First-principles data

DFT (PBEsol) predicts that HfSiC2 (space group No. 186) has a bulk modulus B0 of 172 GPa.
MS2 predicts that a two-dimensional crystal of chromium sulfide bromide (-1.2% uniaxial strain in its plane, at right angles to a shortest lattice vector) has a magnetization M of 1.00 μ_B/atom.
DFT (PBEsol) gives CuAu-type Ga0.5In0.5As a volume of 25.4 A^3/atom.
PET-OMat-S (machine-learned potential) gives Li2N2S3O3 (space group No. 5) (-1% uniaxial strain along [100]) a volume of 14.7 A^3/atom.
MACE-MPA-0 (machine-learned potential) predicts that FeCoPd2 (space group No. 225) has an E_form of 0.10 eV atom⁻¹.
DFT (PBEsol) gives Al3P2As (space group P3m1) a Hill-averaged shear modulus GH of 43.63 GPa, a Hill-averaged Young's modulus of 111.1 GPa, a c11 of 148.7 GPa, a c12 of 52.96 GPa and a c13 of 43.65 GPa.
Measurements on AlSb (zincblende, F-43m) find a band gap of 1.62 eV. PBE0 gives wurtzite aluminum antimonide a calculated Eg of 2.25 eV.
LAK gives AuMg (space group No. 194) a calculated Eg of 0.00 eV.
PBE0@PBE gives zinc metasilicate (space group No. 72) (-1% biaxial strain in the (100) plane) a calculated Eg of 6.31 eV.
DFT (PBE) gives SnS2 (space group Fd-3m) (+1% biaxial strain in the (001) plane, other dimensions held) a mean nearest-neighbor separation of 2.604 Å, a shortest S–neighbor distance in the first coordination shell of 2.604 Å and a longest S–neighbour distance in the first coordination sphere of 2.615 Å.
DFT (r2SCAN) predicts that NbSi3C2Ge2 (space group No. 156) has a volume of 16.1 A^3/atom.
In the lab, unstrained LiTaO3 (R3c) shows a volume of 10.57 Å³/atom (293 K, diffraction). PET-MAD-S 1.6+D3(BJ) (machine-learned potential) predicts that ferroelectric lithium tantalate (space group No. 161) (+0.75% uniaxial strain along [11-20]) has a volume of 10.4 A^3/atom.
In the lab, TiAl3 (tI8, I4/mmm) shows a bulk modulus of 105.6 GPa (polycrystal, average of single-crystal constants). MACE-MPA-0 (machine-learned potential) predicts that titanium trialuminide (space group No. 25) has a bulk modulus B0 of 94 GPa.
rSCAN gives MoNbS2Se2 (space group P-6m2) (remark: doubtful: it includes the strain energy of another functional's geometry) an E_form of -0.92 eV atom⁻¹.
PBE+D3(BJ) gives AlB2As3 (space group No. 187) (at 0.5 GPa) a DOS within ~0.4 eV of EF of 0.261 states/eV per atom.
rSCAN gives CoNi3Ge2Si2 (space group No. 6) a DOS within ~0.2 eV of EF of 0.284 states/eV per atom.
SevenNet-l3i5 (machine-learned potential) predicts that Ba2SnTiO6 (space group No. 99) has an E_form of -2.65 eV atom⁻¹.
MACE-MPA-0 (machine-learned potential) predicts that ZnAuAlO4 (space group R3m) has a lowest zone-centre optic mode frequency (negative when imaginary) of -225.3 cm⁻¹.
In experiments on C (diamond, Fd-3m), the hole mass is 1.1 m_e (single crystal, effective mass from Hall data, natural p-type, Hall measurements). DFT (PBE) predicts that hexagonal diamond (carbon) has an orientationally averaged effective hole mass (harmonic average) of 0.458 m_0.
DFT (PBEsol) gives ordered MgSe0.8Te0.2 (space group No. 119) (remark: without LO-TO splitting) a highest Γ-point phonon frequency of 317 cm⁻¹.
DFT (r2SCAN) gives Ba2TiSiO6 (space group No. 225) (remark: doubtful) an orientationally averaged effective hole mass (harmonic average) of 1.166 m_0.
PET-OMAD-S (machine-learned potential) predicts that niobium nitride (space group No. 109) (-1.5% biaxial strain in the (001) plane) has a lowest zone-centre optic mode frequency (negative when imaginary) of 221.0 cm⁻¹.
rVV10 predicts that Ge2V2Te5 (space group P-3m1) (+3% shear strain between [1-100] and [11-20]) has a magnetization M of 0.45 μ_B/atom.
PW91 gives ordered Ga0.5Al0.5N (space group No. 166) (-2% biaxial strain in the (0001) plane) a calculated lowest direct bandgap of 3.111 eV.